Computed values

Task: estimate the MACE-MPA-0 (machine-learned potential) result for TiAgCoAl (P4mm, tetragonal) (remark: without LO-TO splitting).
Answer: top optical phonon 291 cm-1

In experiments on GaAs (cubic, F-43m), the band gap is 1.42 eV (direct).
Q: What does PBEsol0 give for wurtzite GaAs (P63mc)?
A: The theoretical band gap is 1.79 eV.

Task: estimate the PET-MAD-S 1.6 (machine-learned potential) result for BAlSbAs (Pm, monoclinic) (Pm order with 50% unlike pairs).
Answer: volume 20.8 Å³/atom

Task: estimate the r²SCAN result for HfTi2Mo3N6 (P3m1, trigonal) (+1.6% biaxial strain in the (0001) plane).
Answer: density of states within about 0.4 eV of the Fermi level 0.405 states/eV per atom, energy relative to the unstrained cell 8.092 meV/atom and mean in-plane stress, positive in tension 7.769 GPa

Q: What does HSE06 give for an atomically thin sheet of HfSnS2Se2 (+1% uniaxial strain in its plane, at right angles to a shortest lattice vector) (remark: doubtful)?
A: The ionization energy is 6.61 eV.

Task: estimate the GGA-PBEsol result for CuAlSn2O6 (R3, rhombohedral).
Answer: theoretical band gap 0.00 eV

Q: What does GGA-PBE give for MnRuCo2Pt2Ni2 (P4/mmm, tetragonal) (-3.6% biaxial strain in the (001) plane)?
A: The net moment is 1.05 μB/atom.

Task: estimate the PBE+U result for MgCrF5 (C2/c, monoclinic).
Answer: lattice constant a 8.511 Å, lattice constant b 6.219 Å, lattice constant c 7.419 Å and β of the conventional cell 116.0 °

Q: What does rev-vdW-DF2 give for FeSe (P4/nmm) (+3% uniaxial strain along [110], other dimensions held) (remark: doubtful)?
A: The lowest optical phonon at the zone centre (negative if imaginary) is 140.2 cm⁻¹.

Q: What does GGA-PBEsol give for Sr2RuSnO6 (I4/m) (+1.6% biaxial strain in the (001) plane, other dimensions held)?
A: The density of states within about 0.2 eV of the Fermi level is 0.462 states/eV per atom, the spin polarisation near the Fermi level is -99.34 %, the largest spin moment on one atom is 1.387 μB, the energy relative to the unstrained cell is 6.183 meV/atom and the mean in-plane stress, positive in tension is 5.198 GPa.

Q: What does AM05 give for TaNbMo2P4 (P3m1, trigonal)?
A: The density of states within about 0.2 eV of the Fermi level is 0.430 states/eV per atom.

Task: estimate the r²SCAN result for CsCl-type TaRu.
Answer: density of states within about 0.2 eV of the Fermi level 1.392 states/eV per atom and mean Fermi velocity 3.471 10⁵ m/s

Task: estimate the AM05 result for ordered Sn0.5625Si0.4375 (Cm, monoclinic).
Answer: energy of formation 0.14 eV/atom

Task: estimate the CHGNet 0.3.0 (machine-learned potential) result for Pb6S5Se (P-3m1, trigonal).
Answer: volume 27.6 Å³/atom

Q: What does GGA-PBE give for ScBi2AlO6 (R3, rhombohedral) (+3% biaxial strain in the (0001) plane)?
A: The lattice constant a is 5.773 Å, the density is 7.245 g/cm³, the mean distance to the nearest neighbour is 2.051 Å, the shortest distance from O to its first shell of neighbours is 1.943 Å and the longest distance from O to its first shell of neighbours is 2.066 Å.

Q: What does GGA-PBEsol give for SrVSb2 (I4/mmm, tetragonal) (remark: not the ground state)?
A: The theoretical band gap is 0.00 eV.

Task: estimate the PBE0 result for ordered CdS0.5Se0.5 (Cm, monoclinic) (-1% biaxial strain in the (100) plane).
Answer: theoretical band gap 2.36 eV

Q: What does GGA-PBE give for Mg2TiSiO6 (R3, rhombohedral) (-0.8% biaxial strain in the (10-10) plane) (remark: doubtful)?
A: The hole mass (harmonic mean over directions) is 1.683 m_e.

In the lab, BaFBr (P4/nmm) at ambient pressure shows a band gap of 8.3 eV (excitation spectrum threshold).
Task: estimate the HSE06@PBE result for BaFBr (F-43m, cubic) (at 4 GPa).
Answer: theoretical smallest direct gap 7.578 eV

Task: estimate the GGA-PBEsol result for Ta2MoC3 (C2/m).
Answer: density of states within about 0.4 eV of the Fermi level 0.396 states/eV per atom

As measured, unstrained LiIO3 (P63) has a band gap of 4.37 eV (room-temperature experimental gap).
Q: What does GW (G₀W₀@PBE) give for LiIO3 (P6_3, hexagonal) (+2% biaxial strain in the (0001) plane)?
A: The theoretical band gap is 5.65 eV.

Q: What does GGA-PBE give for ScV5Ge5 (C2/m, monoclinic)?
A: The largest spin moment on one atom is 0.010 μB.

In the lab, unstrained Te (P3121) shows a volume of 34.00 Å³/atom (diffraction).
Q: What does GGA-PBE give for Te (Pm-3m, cubic) (-2% biaxial strain in the (001) plane)?
A: The volume is 31.8 Å³/atom.

As measured, Ga2AlN3 (alloy, P63mc) has a band gap of 4.09 eV (film, photoluminescence peak).
Q: What does GW (G₀W₀@LDA) give for Ga2AlN3 (P3m1) (+2% biaxial strain in the (0001) plane)?
A: The theoretical band gap is 3.39 eV.